1. MgK2ZnF6 (space group Fm-3m, no. 225): DFT-HSE06 V/N 13.2 Å^3/atom
2. Ag2CdGeSeTe3 (space group Cm, no. 8): SG4 (remark: without LO-TO splitting) highest-frequency Γ mode without LO–TO splitting 239 cm⁻¹
3. CuAuIn4 (space group P4/mmm, no. 123): DFT-HSE06 (remark: doubtful: it includes the strain energy of another functional's geometry) E_form -0.16 eV per atom
4. w-BAs, -0.5% (10-10) biaxial strain: PET-OMat-S (machine-learned potential) strain energy per atom 0.765 meV per atom, direction-averaged in-plane stress σ_ip (positive for tension) -1.749 GPa
5. HfTaCoNi (space group Amm2, no. 38): DFT-HSE06 V/N 14.9 Å^3/atom
6. YZnAsS (space group R-3m, no. 166), in the YZnPS lattice: r2SCAN+D3(BJ) average distance from each atom to its closest neighbor 2.527 Å, mean As-site bond distance (CN = 4) 2.484 Å
7. NbW3Mo2C3 (space group P3m1, no. 156): DFT (LDA) calculated energy gap 0.00 eV
8. AgMnO2 (space group C2/m), -1% biaxial strain in the (100) plane: optB86b-vdW+SOC (remark: not the ground state) magnetic moment 1.00 Bohr magnetons per atom
9. GePb2Si2C4Sn (space group P1), +0.5% uniaxial strain along [001]: DFT-r2SCAN strain energy per atom 0.275 meV per atom, longitudinal stress in uniaxial tension (+) or compression (−) 1.082 GPa
10. Ba2AgAuAs2 (space group P-6m2, no. 187): OFR2 E_form -0.95 eV per atom
11. KAgZn3O4 (space group Cm, no. 8): DFT-HSE06 unit cell dimension a 11.99 Å, length of lattice vector b 3.333 Å, c-axis lattice parameter 8.471 Å, mass per unit volume 5.472 g/cm³, average distance from each atom to its closest neighbor 2.057 Å, lattice angle β of the conventional cell 133.1 °
12. MgSnN2 (space group R3m): DFT-r2SCAN softest optical mode frequency at q = 0 (negative if unstable) 127.6 cm⁻¹, average κ_L at room temperature 62.41 W/(m·K), phonon thermal conductivity perpendicular to the c-axis at room temperature 74.67 W/(m·K), average κ_L at room temperature (isotopically pure) 73.97 W/(m·K)
13. SiBr4 (space group I-43m, no. 217): HSE06+D3 calculated smallest direct gap 5.622 eV
14. RbTaF6 (space group Fm-3m, no. 225): DFT-r2SCAN softest optical mode frequency at q = 0 (negative if unstable) 16.62 cm⁻¹, average high-frequency dielectric constant 1.656, static refractive index n(0) averaged over directions 1.287, birefringence Δn (n_e − n_o) 0.000
15. Be2Zn3CdSe2Te4 (space group C2, no. 5): SCAN calculated smallest direct gap 1.624 eV
16. TiAl2 (space group P6/mmm, no. 191): DFT-r2SCAN V/N 15.9 Å^3/atom; vs expt.: TiAl2 (Cmmm): volume = 16.09 Å³/atom (diffraction)
17. Mg2Cd2ZnSe5 (space group Imm2): DFT-HSE06 bulk elastic modulus 51 GPa
18. PtTe (space group R-3m, no. 166), uniaxial [1-100] strain of +1.2%: DFT (LDA) density of states within about 0.2 eV of the Fermi energy 0.471 states/eV per atom, mean Fermi velocity ⟨v_F⟩ 7.885 10⁵ m/s
19. PS2 (space group C2): r2SCAN+D3(BJ) calculated energy gap 2.05 eV
20. SrCaBi2O6 (space group R3, no. 146), -0.75% (10-10) biaxial strain: r2SCAN+D3(BJ)-ATM average high-frequency dielectric constant 4.580, static refractive index n(0) averaged over directions 2.140
21. YWN3 (space group R3c, no. 161), uniaxial [11-20] strain of -2%: DFT-r2SCAN unit cell dimension a 5.571 Å, c-axis lattice parameter 13.85 Å, mass per unit volume 8.574 g/cm³, average distance from each atom to its closest neighbor 1.956 Å, min. W–1NN distance 1.837 Å, longest W–neighbour distance in the first coordination sphere 1.899 Å
22. MgCdS2 (space group R3m, no. 160), uniaxial [0001] strain of -0.5%: evGW0@r2SCAN calculated energy gap 3.49 eV
23. Ti4NbCo (space group P4/mmm, no. 123): DFT-r2SCAN density of states within about 0.2 eV of the Fermi energy 1.048 states/eV per atom, near-E_F spin polarization 1.99 %, maximum spin magnetic moment on a single atom 1.187 μ_B
24. Y4Se3SCl4 (space group Fmm2, no. 42), strained +0.75% in shear between [100] and [001]: DSH calculated energy gap 4.21 eV